{"formula": "wurtzite cadmium monosulfide", "case": "under biaxial strain of +1% in the (11-20) plane", "xc": "MACE-MPA-0 (machine-learned potential)", "volume [Å³ per atom]": 27, "experimental value": "unstrained CdS (P63mc): volume 25.12 Å³/atom (diffraction)"}
{"formula": "Sr4Br7Cl", "sg": "Pm", "xc": "HSE", "volume [Å³ per atom]": 35}
{"formula": "PdSnBi₂", "sg": "Cmmm", "xc": "optB88-vdW", "volume [Å³ per atom]": 28}
{"formula": "CsRbF₂", "sg": "P4/mmm", "xc": "DFT-LDA", "volume [Å³ per atom]": 20}
{"formula": "Cd₃PbS₃Te", "sg": "P3m1", "xc": "GGA-PBEsol", "volume [Å³ per atom]": 29}
{"formula": "BaAg₂Ge₂", "sg": "I4/mmm", "xc": "r²SCAN", "volume [Å³ per atom]": 23, "experimental value": "volume 22.42 Å³/atom (diffraction)"}
{"formula": "α-PbO2-type germanium(IV) oxide", "case": "under biaxial strain of +0.75% in the (001) plane", "xc": "r²SCAN", "volume [Å³ per atom]": 9, "experimental value": "unstrained GeO2 (P42/mnm): volume 9.20 Å³/atom (diffraction)"}
{"formula": "TiAu2", "sg": "I4/mmm", "case": "+2.4% uniaxial strain along [100]", "xc": "MS1", "volume [Å³ per atom]": 16, "experimental value": "unstrained TiAu2 (I4/mmm): volume 16.74 Å³/atom (diffraction)"}
{"formula": "zinc silicon nitride", "sg": "R-3m", "case": "uniaxial strain ∥ [11-20]: +1%", "xc": "r²SCAN", "volume [Å³ per atom]": 9}
{"formula": "Ti₃Zn₂Ga", "sg": "P4/mmm", "xc": "r2SCAN+SOC", "volume [Å³ per atom]": 15}
{"formula": "WNi₆In", "sg": "P4/mmm", "xc": "BEEF-vdW", "volume [Å³ per atom]": 13}
{"formula": "HfTi₂GaB", "sg": "P4/mmm", "xc": "PET-OMat-S (machine-learned potential)", "volume [Å³ per atom]": 16}